DFT results

antifluorite Be2B in Fm-3m, cubic was studied in vdW-DF2, where its bulk elastic modulus equals 144 GPa. Experimentally, Be2B (Fm-3m) has a bulk modulus of 152 GPa (ceramic, contains BeO and BeB2 impurities, some porosity). rutile-type FeF2 was studied in HSEsol, where its bulk elastic modulus equals 114 GPa. Experimentally, it has a bulk modulus of 100 GPa. Within r2SCANh, Ti2SnC MAX phase in P6_3/mmc, hexagonal is found to have a bulk elastic modulus of 148 GPa. In experiments on it, the bulk modulus is 152 GPa (211 MAX phase, hexagonal, powder, 300 K, high-pressure synchrotron XRD in DAC). Within PBEsol, Reuss's bound at 300 K, on the crystal relaxed again in that, monticellite (CaMgSiO4) in Pnma is found to have a bulk elastic modulus of 100 GPa. Measurements on it find a bulk modulus of 113 GPa (monticellite, 300 K). EuIrGe3 in I4mm, tetragonal was studied in r2SCAN+D4, where its bulk elastic modulus equals 105 GPa. Experimentally, it has a bulk modulus of 100 GPa (powder, 295 K, synchrotron XRD to 38 GPa in neon). rock-salt CsF in Fm-3m, cubic was studied in HSE06, where its bulk elastic modulus equals 22 GPa. Experiment gives it a bulk modulus of 25 GPa (295 K, average of room-temperature measurements in Landolt-Börnstein). Mo2BC in Cmcm was studied in r2SCAN+rVV10, where its bulk elastic modulus equals 339 GPa. Within r2SCAN, NaOsO3 in Pnma is found to have a bulk elastic modulus of 167 GPa. As measured, it has a bulk modulus of 152 GPa (orthorhombic perovskite, synchrotron XRD compression to 41 GPa).